First-principles data

With DFT (r2SCAN), we obtain for Y2Ti3MoO12 (P-1) an electronic permittivity of 5.65, a lowest optical vibration of 78 cm⁻¹ and a highest vibration at Γ, with the longitudinal shift of 909 cm⁻¹. Calculations on CsY(SeO3)2 (No. 205) with DFT (r2SCAN) yield an electronic permittivity of 3.20, a lowest optical vibration at Γ of 47 cm⁻¹ and a highest vibration at Γ, with the longitudinal shift of 869 cm⁻¹. With DFT (r2SCAN), we obtain for CaMgTi2N4 (No. 166) an electronic permittivity of 10.51, a lowest optical vibration at Γ of -82 cm⁻¹ and a highest vibration at Γ, with the longitudinal shift of 697 cm⁻¹. Calculations on Pb2OClF (No. 67) with DFT (r2SCAN) yield an electronic permittivity of 4.42, a lowest optical vibration of 55 cm⁻¹ and a highest vibration at Γ, with the longitudinal shift of 463 cm⁻¹. Calculations on Ra2ScSbO6 (No. 225) with DFT (r2SCAN) yield an electronic permittivity of 4.31, a lowest optical vibration at Γ of 103 cm⁻¹, a highest vibration at Γ, with the longitudinal shift of 701 cm⁻¹ and a mean frequency of the polar vibrations of 215 cm⁻¹. With DFT (r2SCAN), we obtain for yttrium tantalate (No. 36) an electronic permittivity of 4.42, a lowest optical vibration at Γ of 72 cm⁻¹, a highest vibration at Γ, with the longitudinal shift of 933 cm⁻¹, a mean frequency of the polar vibrations of 162 cm⁻¹ and an ions' part of the static permittivity of 25.5. With DFT (r2SCAN), we obtain for strontium selenite (No. 11) an electronic permittivity of 3.29. With DFT (r2SCAN), we obtain for neodymium oxybromide (No. 129) an electronic permittivity of 4.29. With DFT (r2SCAN), we obtain for antimony triiodide (No. 12) an electronic permittivity of 6.13. In the lab, SbI3 (R-3) shows an electronic permittivity of 5.3 (in the basal plane). Calculations on HoCuS2 (No. 62) with DFT (r2SCAN) yield an electronic permittivity of 7.17, a lowest optical vibration at Γ of 35 cm⁻¹, a highest vibration at Γ, with the longitudinal shift of 371 cm⁻¹ and a mean frequency of the polar vibrations of 162 cm⁻¹. With DFT (r2SCAN), we obtain for KIn2F7 (No. 65) an electronic permittivity of 2.20, a lowest optical vibration at Γ of 54 cm⁻¹ and a highest vibration at Γ, with the longitudinal shift of 611 cm⁻¹. With DFT (r2SCAN), we obtain for LiSrBiSe3 (No. 44) an electronic permittivity of 10.62. With DFT (r2SCAN), we obtain for Ba2PbZrO6 (No. 125) an electronic permittivity of 5.31, a lowest optical vibration at Γ of 31 cm⁻¹, a highest vibration at Γ, with the longitudinal shift of 776 cm⁻¹ and a mean frequency of the polar vibrations of 139 cm⁻¹. Calculations on lutetium phosphate (No. 180) with DFT (r2SCAN) yield an electronic permittivity of 2.82, a lowest optical vibration at Γ of 35 cm⁻¹ and a highest vibration at Γ, with the longitudinal shift of 1181 cm⁻¹. With DFT (r2SCAN), we obtain for NaBi2O2Cl3 (No. 139) an electronic permittivity of 4.41, a lowest optical vibration at Γ of 29 cm⁻¹ and a highest vibration at Γ, with the longitudinal shift of 538 cm⁻¹. With DFT (r2SCAN), we obtain for SnICl (No. 62) an electronic permittivity of 6.05. With DFT (r2SCAN), we obtain for TeS (No. 154) an electronic permittivity of 10.33. With DFT (r2SCAN), we obtain for K3Be4(P3O10)(PO4)2 (No. 5) an electronic permittivity of 2.29. Calculations on WO3 (R3c) with DFT (r2SCAN) yield an electronic permittivity of 5.53. Measurements on WO3 (P21/c) find an electronic permittivity of 5 (300 K). Calculations on KSrTaO4 (No. 129) with DFT (r2SCAN) yield an electronic permittivity of 3.74, a lowest optical vibration at Γ of 49 cm⁻¹, a highest vibration at Γ, with the longitudinal shift of 811 cm⁻¹, a lowest polar vibration of 96 cm⁻¹ and a static birefringence of 3.52. Calculations on Y2Be3Si9O24 (No. 175) with DFT (r2SCAN) yield an electronic permittivity of 2.45, a lowest optical vibration at Γ of 7 cm⁻¹ and a highest vibration at Γ, with the longitudinal shift of 1259 cm⁻¹. With DFT (r2SCAN), we obtain for langbeinite-type Rb2Mg2W3O12 an electronic permittivity of 2.73, a lowest optical vibration at Γ of -29 cm⁻¹ and a highest vibration at Γ, with the longitudinal shift of 998 cm⁻¹. With DFT (r2SCAN), we obtain for MgBe4S5 (No. 82) an electronic permittivity of 4.71, a lowest optical vibration at Γ of 187 cm⁻¹, a highest vibration at Γ, with the longitudinal shift of 634 cm⁻¹ and a mean frequency of the polar vibrations of 428 cm⁻¹. With DFT (r2SCAN), we obtain for YZnAsO (No. 129) an electronic permittivity of 8.83. With DFT (r2SCAN), we obtain for Ca2SnGeTe4 (No. 8) an electronic permittivity of 13.77, a lowest optical vibration at Γ of 49 cm⁻¹ and a highest vibration at Γ, with the longitudinal shift of 205 cm⁻¹. Calculations on cesium zinc trifluoride (No. 221) with DFT (r2SCAN) yield an electronic permittivity of 2.64, a lowest optical vibration at Γ of 122 cm⁻¹ and a highest vibration at Γ, with the longitudinal shift of 366 cm⁻¹. Calculations on La2ZnO4 (No. 64) with DFT (r2SCAN) yield an electronic permittivity of 4.71, a lowest optical vibration at Γ of 38 cm⁻¹, a highest vibration at Γ, with the longitudinal shift of 672 cm⁻¹ and a lowest polar vibration of 49 cm⁻¹. With HSE06+D3, we obtain for molybdenum ditelluride (No. 194) an electronic permittivity of 16.49, a lowest optical vibration at Γ of 38 cm⁻¹ and a highest vibration at Γ, with the longitudinal shift of 314 cm⁻¹. As measured, MoTe2 (P63/mmc) has an electronic permittivity of 20.3 (2H, in the basal plane, infrared reflectivity). With DFT (r2SCAN), we obtain for BaGeP2Se6 (No. 4) an electronic permittivity of 6.71. With DFT (r2SCAN), we obtain for BaNdO(BO3) (R32) an electronic permittivity of 3.49, a lowest optical vibration at Γ of 22 cm⁻¹, a highest vibration at Γ, with the longitudinal shift of 1364 cm⁻¹ and a mean frequency of the polar vibrations of 111 cm⁻¹. With DFT (r2SCAN), we obtain for ZrTi2S6 (No. 12) an electronic permittivity of 12.23. With DFT (r2SCAN), we obtain for LiBeAs (No. 129) an electronic permittivity of 8.08, a lowest optical vibration at Γ of 123 cm⁻¹, a highest vibration at Γ, with the longitudinal shift of 571 cm⁻¹, a lowest polar vibration of 214 cm⁻¹ and a static birefringence of 0.69.